r2SCAN meta-GGA run on trigonal Ru2CaO6 (space group #162) finished: largest atomic moment = 1.43 μB, magnetisation = 0.00 T, lead of parallel spins over the best other order = -159 meV per magnetic atom
r2SCAN+rVV10 run on KTa2Se4 (space group Pm) finished: largest atomic moment = 0.19 μB, magnetisation = 0.00 T, size of the spin polarisation at Fermi level = 0.00 %, lead of parallel spins over the best other order = -7 meV per magnetic atom
r2SCAN meta-GGA run on Sc2Zr3C4 (space group C2/m) (remark: the magnetic order is undecided) finished: largest atomic moment = 0.04 μB, magnetisation = 0.04 T, size of the spin polarisation at Fermi level = 40 %
r2SCAN+U run on triclinic Ta2Cu3O8 (space group #2) finished: largest atomic moment = 0.72 μB, magnetisation = 0.00 T, lead of parallel spins over the best other order = -6 meV per magnetic atom
r2SCAN+U run on tetragonal magnesium manganite (space group #141) finished: largest atomic moment = 3.33 μB, magnetisation = 0.00 T, lead of parallel spins over the best other order = -46 meV per magnetic atom [expt.: MgMn2O4 (phase not stated): saturation moment per atom = 0.029 μB (4.2 K, approximate)]
r2SCAN+U run on monoclinic CrRb2O3 (space group #15) (remark: the magnetic order is undecided) finished: largest atomic moment = 1.59 μB, magnetisation = 0.23 T, lead of parallel spins over the best other order = 0.0 meV per magnetic atom
DFT (PBEsol) run on orthorhombic Ga6Fe6Mn (space group #71) finished: largest atomic moment = 3.48 μB, magnetisation = 1.00 T, size of the spin polarisation at Fermi level = 50 %, lead of parallel spins over the best other order = 54 meV per magnetic atom
r2SCAN+U run on monoclinic NiLi4Sb2O8 (space group #14) (remark: the magnetic order is undecided) finished: largest atomic moment = 1.67 μB, magnetisation = 0.12 T, lead of parallel spins over the best other order = 0.0 meV per magnetic atom
r2SCAN+U run on cubic Al2Mn3Ge3O12 (space group #230) (remark: the magnetic order is undecided) finished: largest atomic moment = 4.38 μB, magnetisation = 0.00 T, lead of parallel spins over the best other order = -3 meV per magnetic atom
r2SCAN meta-GGA run on tetragonal Pt6NbZr (space group #123) (remark: the magnetic order is undecided) finished: largest atomic moment = 0.22 μB, magnetisation = 0.03 T, size of the spin polarisation at Fermi level = 18 %, lead of parallel spins over the best other order = 1 meV per magnetic atom
r2SCAN meta-GGA run on rhombohedral RuCa4O6 (space group #167) finished: largest atomic moment = 1.14 μB, magnetisation = 0.00 T, lead of parallel spins over the best other order = -13 meV per magnetic atom
r2SCAN+U run on Ca2MnTiO6 (space group P21/c) finished: largest atomic moment = 2.56 μB, magnetisation = 0.00 T, lead of parallel spins over the best other order = -10 meV per magnetic atom
HSE06 hybrid DFT run on monoclinic CoNi4O8 (space group #12) finished: largest atomic moment = 1.69 μB, magnetisation = 0.00 T
r2SCAN+U run on monoclinic SrCoRuO5 (space group #14) finished: largest atomic moment = 2.45 μB, magnetisation = 0.00 T, lead of parallel spins over the best other order = -32 meV per magnetic atom
r2SCAN meta-GGA run on tetragonal Ag2CeSi2 (space group #139) (remark: the magnetic order is undecided) finished: largest atomic moment = 0.92 μB, magnetisation = 0.00 T, size of the spin polarisation at Fermi level = 0.00 % [expt.: ordered moment = 0.93 μB (for Ce)]
r2SCAN+rVV10 run on orthorhombic thorium sesquiselenide (space group #62) (remark: the magnetic order is undecided) finished: largest atomic moment = 0.05 μB, magnetisation = 0.02 T, size of the spin polarisation at Fermi level = 28 %
r2SCAN meta-GGA run on cubic Os7Sc4Ge6 (space group #229) (remark: the magnetic order is undecided) finished: largest atomic moment = 0.20 μB, magnetisation = 0.06 T, size of the spin polarisation at Fermi level = 9 %, lead of parallel spins over the best other order = 2 meV per magnetic atom
r2SCAN+U+rVV10 run on monoclinic Mn3Se4O12 (space group #14) (remark: the magnetic order is undecided) finished: largest atomic moment = 4.15 μB, magnetisation = 0.00 T, lead of parallel spins over the best other order = 0.0 meV per magnetic atom
r2SCAN meta-GGA run on TaVCo4 (space group F-43m) finished: largest atomic moment = 1.50 μB, magnetisation = 1.08 T, size of the spin polarisation at Fermi level = 0.00 %, lead of parallel spins over the best other order = 54 meV per magnetic atom
r2SCAN meta-GGA run on EuAl2S4 (space group Cccm) (remark: the magnetic order is undecided) finished: largest atomic moment = 6.90 μB, magnetisation = 0.50 T, lead of parallel spins over the best other order = 1 meV per magnetic atom
r2SCAN meta-GGA run on orthorhombic Zn10Fe3 (space group #42) finished: largest atomic moment = 2.83 μB, magnetisation = 0.47 T, size of the spin polarisation at Fermi level = 49 %, lead of parallel spins over the best other order = 7 meV per magnetic atom
r2SCAN meta-GGA run on tetragonal Ga2Co3Mn3 (space group #115) finished: largest atomic moment = 3.40 μB, magnetisation = 0.73 T, size of the spin polarisation at Fermi level = 74 %, lead of parallel spins over the best other order = -97 meV per magnetic atom
r2SCAN+U run on NaCrP2O7 (space group C2) finished: largest atomic moment = 2.44 μB, magnetisation = 0.00 T, lead of parallel spins over the best other order = -1 meV per magnetic atom
r2SCAN meta-GGA run on orthorhombic Co3Sc2Si5 (space group #72) (remark: the magnetic order is undecided) finished: largest atomic moment = 0.43 μB, magnetisation = 0.04 T, size of the spin polarisation at Fermi level = 2 %, lead of parallel spins over the best other order = 2 meV per magnetic atom
r2SCAN+U run on monoclinic CrGeO4 (space group #12) finished: largest atomic moment = 1.79 μB, magnetisation = 0.41 T, size of the spin polarisation at Fermi level = 100 %, lead of parallel spins over the best other order = 6 meV per magnetic atom
r2SCAN+U run on Li5Ni5Sn2O12 (space group C2) finished: largest atomic moment = 1.67 μB, magnetisation = 0.00 T, lead of parallel spins over the best other order = -22 meV per magnetic atom
r2SCAN+U run on Ca2Co(SO3)3 (space group P-1) (remark: the magnetic order is undecided) finished: largest atomic moment = 2.61 μB, magnetisation = 0.18 T, lead of parallel spins over the best other order = -1 meV per magnetic atom
r2SCAN meta-GGA run on NiAs-type manganese selenide finished: largest atomic moment = 4.33 μB, magnetisation = 0.00 T, lead of parallel spins over the best other order = -179 meV per magnetic atom
r2SCAN+U run on rhombohedral AlFeO3 (space group #148) finished: largest atomic moment = 3.95 μB, magnetisation = 0.00 T, lead of parallel spins over the best other order = -13 meV per magnetic atom [expt.: AlFeO3 (orthorhombic, Pna21): saturation moment per atom = 0.08 μB (powder, approximate, spontaneous magnetization per Fe)]
r2SCAN meta-GGA run on double perovskite RuTmSr2O6 (remark: 4f moments left out) finished: largest atomic moment = 1.59 μB, magnetisation = 0.00 T, lead of parallel spins over the best other order = -41 meV per magnetic atom [expt.: ordered moment = 1.5 μB (for Ru, at 10 K, by neutron diffraction, on a powder)]
r2SCAN+U run on triclinic Co10Sr12O27 (space group #1) (remark: the magnetic order is undecided) finished: largest atomic moment = 2.74 μB, magnetisation = 0.01 T, size of the spin polarisation at Fermi level = 7 %
r2SCAN+U run on monoclinic CrZnF5 (space group #15) finished: largest atomic moment = 2.38 μB, magnetisation = 0.00 T, lead of parallel spins over the best other order = -5 meV per magnetic atom